Within DFT-PBEsol, Li<sub>5</sub>OBr<sub>3</sub> (Immm, #71) is found to have a formation enthalpy of -1.65 eV/atom. Li3Y2IrI4 (R-3m) was studied in r2SCAN+rVV10, where its cell volume per atom equals 26.9 Å3/atom. Pd<sub>2</sub>AgH<sub>2</sub> (P-3m1, #164) was studied in DFT (r2SCAN), where its calculated density equals 9.67 g/cm3 and its density of states at the Fermi level equals 0.24 per eV per atom. Within r2SCAN+rVV10, Hf<sub>4</sub>PdAl (I422, #97) is found to have a cell volume per atom of 19.6 Å3/atom. CaLu<sub>2</sub>BiPo<sub>2</sub> (P-3m1, #164) was studied in r2SCAN+rVV10, where its cell volume per atom equals 30.8 Å3/atom. LiCaN (Pnma, #62) was studied in r2SCAN+rVV10, where its formation enthalpy equals -0.81 eV/atom. Measurements on LiCaN (Pnma) find a formation enthalpy of -217 kJ/mol (powder, high-temperature oxide melt drop solution calorimetry). LiSn(NH<sub>2</sub>)<sub>3</sub> (P2<sub>1</sub>/c, #14) was studied in hybrid DFT (HSE06), where its theoretical band-gap energy equals 3.72 eV. Within r2SCAN+rVV10, In2SeS (P4/nmm) is found to have a cell volume per atom of 23.3 Å3/atom.